How well do first-principles methods describe (CH6N3)(BF4) (R3m)?

Volume: expt.: 9.73 Å³/atom (diffraction) | calculated: HSE06+D3 8.981 Å³/atom; r2SCAN+D3(BJ) 8.784 Å³/atom; PET-OMat-S+D3(BJ) (machine-learned potential) 9.337 Å³/atom; r2SCAN+rVV10 8.6 Å³/atom; PBEsol+D3(BJ) 8.395 Å³/atom; rVV10 8.947 Å³/atom